First-principles data

FeGaAl (I4mm)
functional: r2SCAN
formation energy: -0.12 eV per atom

C16 Zr2Ni (I4/mcm)
functional: r2SCAN
formation energy: -0.30 eV per atom
experiment: formation enthalpy = -112 kJ/mol (powder, calorimetry)

Bi2Au4O5 (Pnna)
functional: r2SCAN
formation energy: -0.54 eV per atom

Mo2Ni3Ge (P63/mmc), no spin
functional: r2SCAN
formation energy: -0.17 eV per atom

NaGaO2 (Pna21)
functional: r2SCAN
formation energy: -2.06 eV per atom

V3Ga2N (P4132)
functional: r2SCAN
formation energy: -0.69 eV per atom

Nb5S8 (P312)
functional: r²SCAN+rVV10
formation energy: -1.33 eV per atom

half-Heusler TiFeSb
functional: r2SCAN
formation energy: -0.35 eV per atom

C14 ScFe2 (P63/mmc)
functional: r2SCAN
formation energy: -0.15 eV per atom

MgAs2 (Pna21)
functional: r2SCAN
formation energy: -0.39 eV per atom

orthorhombic LaYO3
functional: r2SCAN
formation energy: -3.76 eV per atom

orthorhombic SmCrO3
functional: r²SCAN+U
formation energy: -3.20 eV per atom

Ni3Pd5 (P4/mmm)
functional: r2SCAN
formation energy: 0.00 eV per atom

As2Te2S (R-3m)
functional: r²SCAN+rVV10
formation energy: -0.04 eV per atom

Li5TlCl8 (Cmmm)
functional: r2SCAN
formation energy: -1.72 eV per atom

chalcopyrite LiInS2, no spin
functional: r²SCAN+rVV10
formation energy: -1.12 eV per atom